Simulation summary

Al$_{5}$Mn (P2$_{1}$/m), substitutional lead impurity at the aluminum site (site 4 of 4), 1 in every 30 substituted
functional: LDA
remark: doubtful: it includes the strain energy of another functional's geometry
substitutional energy: 1.05 eV

CaZn11 (I41/amd)
functional: r²SCAN
formation energy from the elements: -0.19 eV/atom

demicheleite-(Cl) (BiSCl) (Pnma)
functional: r2SCAN+D3(BJ)
a: 7.809 angstrom
unit cell dimension b: 3.989 angstrom
unit-cell edge length c: 9.921 angstrom
measured: a = 7.751, b = 3.995, c = 9.992 Å (diffraction, on the paper's own axes)

InGa4Te7 (Pmn21), Cd substituting for Ga (site 2 of 2), 1 in 8
functional: HISS
calculated electronic gap between occupied and empty levels: 0.604 eV
cell spin magnetic moment: 1 μ_B
max. atomic spin moment m$_{s}$: 0.259 μ_B

Nb$_{6}$Mg$_{3}$O$_{11}$ (P$\bar{3}$m1), substitutional chromium impurity at the magnesium site (6-fold site), 1 in every 6 substituted
functional: HSE
remark: doubtful
cell spin magnetic moment: 2.001 μ_B

Mn2AsSb (P-6m2), (11-20) surface, 3.7 Å film
functional: GGA-PBEsol
net magnetization: 1.35 μB/atom

Fe2CoPt3 (P2/m), (001) surface, 13.0 Å film
functional: EAM (force field)
γ$_{surf}$: 2.45 J/m^2

PtSnO$_{4}$ (Cmmm), (010) face, t$_{film}$ = 13.2 Å
functional: HSE
calculated VBM–CBM gap: 0.54 eV

SrCuMnTe3 (P21/m), (010) surface, 8.3 Å film
functional: r2SCAN+rVV10
work function φ: 4.59 eV

InRh$_{3}$Mg$_{2}$ (P4/mmm), (110) face, t$_{film}$ = 6.6 Å
functional: GGA-PBEsol
calculated VBM–CBM gap: 0.00 eV

Fe$_{2}$Sr$_{2}$BaO$_{6}$ (I4/mmm)
functional: LDA
remark: not the ground state
net magnetization: 0.77 μB/atom

AlPt$_{4}$Mg$_{2}$Si$_{3}$ (P$\bar{4}$m2), neutral antisite silicon on the magnesium sublattice, 40-atom supercell, referenced to the pure elements
functional: PET-OMat-S (machine-learned potential)
formation enthalpy: 2.16 eV